Formula & Symmetry & Case & Theory & Remark & Volume [Å³ per atom] & lab value \\
\hline
orthorhombic Hf3SrBa2O9 & Cmmm, No. 65 & - & PBEsol & - & 14 & - \\
tetragonal manganous oxide (MnO) & I-4m2, No. 119 & -1.5% biaxial strain in the (001) plane & SevenNet-0 (machine-learned potential) & doubtful: it relaxed to a cell whose proportions differ from the given one's by over 8% & 14 & unstrained MnO (Fm-3m): volume 11.02 Å³/atom (diffraction) \\
tetragonal TiHfPb2O6 & I4mm, No. 107 & at 2.5 GPa & CHGNet 0.3.0 (machine-learned potential) & - & 13 & - \\
In4AlP4As & Imm2 & - & SCAN & - & 25 & - \\
monoclinic MoHf3Si4 & Pm, No. 6 & - & PET-OMat-S (machine-learned potential) & - & 16 & - \\
CuCo & R-3m & - & PBEsol & - & 11 & - \\
monoclinic Al2In2BAs5 & Cm, No. 8 & -1% biaxial strain in the (001) plane & PBEsol & - & 22 & - \\
monoclinic Ni6PtIrSi8 & Pm, No. 6 & - & GFN1-xTB (tight binding) & doubtful: it relaxed to a cell whose proportions differ from the given one's by over 8% & 14 & - \\
cubic ordered K1.5Na0.5O & Pn-3m, No. 224 & at 4 GPa & PET-OMat-S (machine-learned potential) & - & 19 & - \\
tetragonal Sn2Mn5ScC2 & I4/mmm, No. 139 & -1.5% biaxial strain in the (110) plane & PBE & - & 14 & - \\
orthorhombic ordered Ge0.5Si0.5O2 & Cmmm, No. 65 & - & PBEsol & - & 9 & - \\
rhombohedral Fe2RuBiO6 & R3, No. 146 & at 5 GPa & PBEsol & not the ground state & 11 & - \\